According to Stillinger-Weber (force field), Cd2Zn2Te3Se (No. 42) has a cell volume per atom of 29 A^3/atom.
According to GGA-PBE, wolframite-type ScTaO4 (P2/c) has a cell volume per atom of 12 A^3/atom.
At the GGA-PBE level, the hafnium tantalum silicide HfTa3Si4 (No. 25) shows a cell volume per atom of 17 A^3/atom.
According to GGA-PBEsol, the gallium scandium aluminum oxide Ga4Sc3AlO12 (No. 1) has a cell volume per atom of 11 A^3/atom.
According to PET-OMat-S (machine-learned potential), Pb4Sn2S4TeSe (No. 5) has a cell volume per atom of 28 A^3/atom.
At the RPBE level, Li2ClI (No. 166) shows a cell volume per atom of 24 A^3/atom.
According to PBE+D3(BJ), Nb2CS2 (No. 166) has a cell volume per atom of 15 A^3/atom. Measurements on it find a volume of 15.76 Å³/atom (diffraction).
According to PBEsol+D3(BJ), CdZnCl4 (C2/m) has a cell volume per atom of 22 A^3/atom.
According to AM05, B1 MgSe has a cell volume per atom of 20 A^3/atom.
According to GGA-PBE, GeBi2Se2Te2 (No. 25) has a cell volume per atom of 33 A^3/atom.
According to GGA-PBEsol, PbSnSSe (No. 160) has a cell volume per atom of 26 A^3/atom.
At the GGA-PBEsol level, intermetallic IrRh2Co3 (No. 1) shows a cell volume per atom of 12 A^3/atom.